DFT results

| crystal | space group | functional | volume [Å3/atom] | experiment |
|---|---|---|---|---|
| Ga$_4$SrO$_7$ | #15 | r²SCAN | 14.2 | volume = 14.11 Å³/atom (diffraction) |